Crystal; Symmetry; Case; expt.; Functional; Result
Hf2ZrTiO8; C2/m; neutral O vacancy (next to 1 Hf, 1 Ti and 1 Zr), 36-atom cell; -; hybrid DFT (HSE06); "computed widest gap near the Fermi level 3.324 eV; computed gap between filled and empty levels 0.641 eV"
Al3GaIn2N6; Pm, no. 6; boron at the aluminum position (site 3 of 3), site fraction 1/6; -; DD-PBE0; "computed widest gap near the Fermi level 2.834 eV; computed gap between filled and empty levels 2.834 eV"
ZrBrCl; -; sheet; -; SG4; "computed widest gap near the Fermi level 0.494 eV; computed gap between filled and empty levels 0.494 eV"
CdHg5Se2Te4; Cm, no. 8; neutral vacancy on the selenium sublattice (next to 4 Hg), periodic cell with 36 atoms; -; HISS; "computed widest gap near the Fermi level 0.913 eV; computed gap between filled and empty levels 0.913 eV"
AlAs6In6P; Imm2, no. 44; -; -; hybrid DFT (HSE06); "computed widest gap near the Fermi level 0.692 eV; computed gap between filled and empty levels 0.692 eV"
cubic F6Rb2Ti; -; -; -; DFT (r2SCAN); "computed widest gap near the Fermi level 5.652 eV; computed gap between filled and empty levels 5.652 eV"
CaF6Ti; R-3, no. 148; -; -; hybrid DFT (HSE06); "computed widest gap near the Fermi level 7.027 eV; computed gap between filled and empty levels 7.027 eV"
orthorhombic AgCNS; Pnnm; -; AgCNS (C2/c): band gap = 3.4 eV (powder, nanostructure, diffuse reflectance); optB86b-vdW; "computed widest gap near the Fermi level 2.176 eV; computed gap between filled and empty levels 2.176 eV"
CsRb4I5; R-3m; Ba substituting for Rb (site 2 of 2), 1 in 12; -; hybrid DFT (HSE06); "computed widest gap near the Fermi level 4.362 eV; computed gap between filled and empty levels 0.000 eV"
Mg2PbS4Sn; P2/m, no. 10; -; -; hybrid DFT (HSE06); "computed widest gap near the Fermi level 1.107 eV; computed gap between filled and empty levels 1.107 eV"
Ge2Na2Se6Zn; Fmmm, no. 69; cadmium at the zinc position, site fraction 1/4; undoped Ge2Na2Se6Zn (tetragonal): band gap = 2.36 eV; hybrid DFT (HSE06); "computed widest gap near the Fermi level 2.440 eV; computed gap between filled and empty levels 2.440 eV"
Al23O36Rh; Cm, no. 8; -; -; DD-RSH-CAM; "computed widest gap near the Fermi level 7.794 eV; computed gap between filled and empty levels 7.794 eV"
AlSb; F-43m; Nb substituting for Al, 1 in 16; undoped AlSb (sphalerite, F-43m): band gap = 1.6 eV (298 K); DFT (r2SCAN); "computed widest gap near the Fermi level 1.095 eV; computed gap between filled and empty levels 1.095 eV"
Al2MgO4 spinel; -; manganese at the aluminum position, site fraction 1/16; -; TPSSh; "computed widest gap near the Fermi level 2.119 eV; computed gap between filled and empty levels 1.923 eV; net spin moment of the cell 4 μB; largest spin moment on one atom 3.696 μB"
Bi2Ge2O7; C2/m, no. 12; sulfur at the oxygen position (site 2 of 3), site fraction 1/21; -; hybrid DFT (HSE06); "computed widest gap near the Fermi level 3.168 eV; computed gap between filled and empty levels 3.168 eV"
CaY2Se4; P2/m; -; -; hybrid DFT (HSE06); "computed widest gap near the Fermi level 1.983 eV; computed gap between filled and empty levels 1.983 eV"
PbGe4O9; C2; neutral Pb-on-Ge antisite (site 2 of 3), 28-atom cell; -; hybrid DFT (HSE06); "computed widest gap near the Fermi level 4.165 eV; computed gap between filled and empty levels 4.165 eV"
AlAs3Ga4P2; Imm2, no. 44; bismuth at the arsenic position (site 2 of 3), site fraction 1/15; -; HSE12s; "computed widest gap near the Fermi level 1.841 eV; computed gap between filled and empty levels 1.841 eV"
CaS4Sb2; P1, no. 1; neutral sulfur interstitial, periodic cell with 28 atoms; -; vdW-DF2; "computed widest gap near the Fermi level 1.315 eV; computed gap between filled and empty levels 1.315 eV"
Se2Si; P21/c, no. 14; bismuth at the selenium position (site 2 of 4), site fraction 1/16; undoped Se2Si (phase not stated): band gap = 2.4 eV; r2SCAN+D4; "computed widest gap near the Fermi level 0.768 eV; computed gap between filled and empty levels 0.765 eV"
Hg2MgS4Zn; P3m1, no. 156; -; -; hybrid DFT (HSE06); "computed widest gap near the Fermi level 1.369 eV; computed gap between filled and empty levels 1.369 eV"
GeS3Se3Sn2; P3m1, no. 156; neutral germanium antisite on the tin site (site 2 of 2), periodic cell with 36 atoms; -; HSE06+D3(BJ); "computed widest gap near the Fermi level 0.868 eV; computed gap between filled and empty levels 0.868 eV"
AgBO2; I-42d; S substituting for O, 1 in 16; -; GW (G0W0 from HSE06); "computed widest gap near the Fermi level 2.594 eV; computed gap between filled and empty levels 2.594 eV"
ordered Ga0.25Al0.75Sb; Pmm2, no. 25; arsenic at the antimony position (next to 3 Al and 1 Ga), site fraction 1/16; -; DFT-LDA; "computed widest gap near the Fermi level 0.726 eV; computed gap between filled and empty levels 0.726 eV"